DFT results

Formula; Space group; Case; Functional; Remark; top zone-centre optical mode [cm⁻¹]; observed
Sc3GaN; P63/mmc; -; DFT-PBEsol; without LO-TO splitting; 713; -
AuLiH2; R-3m, no. 166; -3% uniaxial strain parallel to [11-20]; PBEsol+D3; without LO-TO splitting; 2031; -
cubic indium mononitride; -; (001) in-plane biaxial strain of -1.6%; DFT-PBEsol; without LO-TO splitting; 471; InN (F-43m): highest zone-centre phonon = 457 cm⁻¹ (film, Raman scattering)
NaRbTeCl6; P312, no. 149; at the lattice parameters of RbNaTeBr6; DFT-PBEsol; without LO-TO splitting; 267; -
niobium(IV) carbide; P-6m2, no. 187; -; DFT (LDA); without LO-TO splitting; 521; NbC (Fm-3m): zone-centre TO phonon = 17 THz (zone-centre optical mode, TO and LO not distinguished)
ScLa3S4; Cmmm, no. 65; -; DFT-PBEsol; without LO-TO splitting; 305; -
SnGaIO6; P312, no. 149; -; DFT-r2SCAN; without LO-TO splitting; 654; -
Ac3H3I2ClBr3; Cm, no. 8; -; PET-OMat-S+D3(BJ) (machine-learned potential); without LO-TO splitting; 1078; -
PtNi2Si4; R-3m; at 9 GPa; DFT-PBEsol; without LO-TO splitting; 415; -
low-pressure magnesium boronitride; -; (0001) in-plane biaxial strain of -1%; DFT-PBEsol; without LO-TO splitting; 1820; -
PdRb2OSe; Imm2, no. 44; -; DFT-r2SCAN; without LO-TO splitting; 417; -
alpha-tin(II) oxide; -; -2% uniaxial strain parallel to [110]; HSE06+D3(BJ); without LO-TO splitting; 532; -
α-quartz GeO2; P3121; +0.8% uniaxial strain along [1-100]; DFT-PBEsol; without LO-TO splitting; 904; unstrained GeO2 (P3121): highest zone-centre phonon = 960 cm⁻¹ (Raman)
SnInCu2Sb2; R3m, no. 160; at the lattice parameters of Au2InSnSb2; DFT-PBEsol; without LO-TO splitting; 106; -
ordered Cd0.75Zn0.25Te0.75S0.25; Pmm2, no. 25; +1% uniaxial strain parallel to [001]; Stillinger-Weber (force field); without LO-TO splitting; 391; -
HfSc2MgO6; R-3, no. 148; -; DFT-PBEsol; without LO-TO splitting; 659; -
Y6BiO12; R-3; -2.4% uniaxial strain along [0001], other dimensions held; DFT-r2SCAN; without LO-TO splitting; 659; -
PdCaF6; Fm-3m, no. 225; -; DFT-HSE06; without LO-TO splitting; 647; -
CuScOTe; P4/nmm, no. 129; -; PET-OMAD-S (machine-learned potential); without LO-TO splitting; 515; -
ordered Ga0.5Al0.5P; P21/m, no. 11; -; PET-OMAD-S (machine-learned potential); without LO-TO splitting; 450; -
dinickel germanide; P63/mmc, no. 194; -; DFT-r2SCAN; without LO-TO splitting; 297; -
Si4GeC3; P-43m, no. 215; (001) in-plane biaxial strain of -0.8%; DFT-PBEsol; without LO-TO splitting; 661; -
AuPdRhZr; Pmmm, no. 47; -; DFT-PBEsol; without LO-TO splitting; 198; -
CuBaP; P63/mmc, no. 194; -; DFT-PBEsol; without LO-TO splitting; 246; -